Task: estimate the r2SCAN+D3(BJ)-ATM+SOC result for tetragonal titanium niobium antimonide (TiNb2Sb) [#131].
Answer: atomic volume 18 Å^3/atom

Q: What does BEEF-vdW give for monoclinic Ga3AlN3Sb [#8] ((001) in-plane biaxial strain of -1.2%)?
A: The atomic volume is 15 Å^3/atom.

Task: estimate the r2SCAN result for rhombohedral B7N6As [#160].
Answer: atomic volume 7 Å^3/atom

Q: What does PET-OMAD-S (machine-learned potential) give for tetragonal Na2HgSiS4 [#121]?
A: The atomic volume is 24 Å^3/atom.

Q: What does HISS+SOC give for TiIrGe [F-43m]?
A: The atomic volume is 17 Å^3/atom.

Q: What does rVV10 give for trigonal TiTaS3Se [#156]?
A: The atomic volume is 20 Å^3/atom.

Task: estimate the LAK result for rhombohedral scandium aluminum nitride (ScAlN2) [#166] (under an applied pressure of 12 GPa).
Answer: atomic volume 10 Å^3/atom

Q: What does HSE06 give for cubic Zr4C3N [#221]?
A: The atomic volume is 13 Å^3/atom.

Task: estimate the HSE06 result for hexagonal Ba-Ni compound BaNi [#194].
Answer: atomic volume 27 Å^3/atom

Q: What does r2SCAN give for monoclinic CaC2N2Se2 [#15]?
A: The atomic volume is 19 Å^3/atom.

Q: What does AM05 give for rhombohedral sodium scandium selenide (NaScSe2) [#166]?
A: The atomic volume is 23 Å^3/atom.

Task: estimate the SevenNet-0 (machine-learned potential) result for Mg3Sc4Cu [P4/mmm] (remark: doubtful: it relaxed to a cell whose proportions differ from the given one's by over 8%).
Answer: atomic volume 22 Å^3/atom

Q: What does PET-OMat-S (machine-learned potential) give for Zr2PdSb3 [P-4m2] (+1.5% biaxial strain in the (001) plane)?
A: The atomic volume is 23 Å^3/atom.

Q: What does PET-OMAD-S (machine-learned potential) give for rhombohedral potassium lanthanum oxide (KLaO2) [#166]?
A: The atomic volume is 18 Å^3/atom.
In the lab, KLaO2 (R-3m) shows a volume of 18.49 Å³/atom (diffraction).

Task: estimate the PBEsol result for monoclinic Zr-Sc-Rh compound ZrScRh10 [#12].
Answer: atomic volume 14 Å^3/atom

Q: What does r2SCAN+SOC give for SrRu2S4O2 [C2] (-2% biaxial strain in the (001) plane)?
A: The atomic volume is 19 Å^3/atom.

Q: What does r2SCAN+D3(BJ) give for rhombohedral Zr3S3Se2Te [#146]?
A: The atomic volume is 25 Å^3/atom.

Q: What does SCAN give for TiAl2Si [Cmcm]?
A: The atomic volume is 15 Å^3/atom.

Q: What does HSE06 give for fluorite-type CoSi2 [Fm-3m] (-1% uniaxial strain along [111])?
A: The atomic volume is 12 Å^3/atom.
Measurements on unstrained CoSi2 (Fm-3m) find a volume of 12.87 Å³/atom (diffraction).

Q: What does MS-B86bl give for tetragonal Nb-Fe-Pt compound NbFePt2 [#123]?
A: The atomic volume is 15 Å^3/atom.

Q: What does r2SCAN give for AgCNS [R3m]?
A: The atomic volume is 23 Å^3/atom.
Experiment gives AgCNS (C2/c) a volume of 18.00 Å³/atom (293 K, diffraction).

Q: What does rev-vdW-DF2 give for rhombohedral Ba-Cu-Zn compound Ba2CuZn [#160] (under an applied pressure of 4.5 GPa)?
A: The atomic volume is 27 Å^3/atom.

Q: What does r2SCAN give for KAsF6 [R-3]?
A: The atomic volume is 15 Å^3/atom.
In experiments on KAsF6 (R-3m), the volume is 14.11 Å³/atom (diffraction).

Q: What does HSE06 give for In2AlBP4 [Amm2]?
A: The atomic volume is 20 Å^3/atom.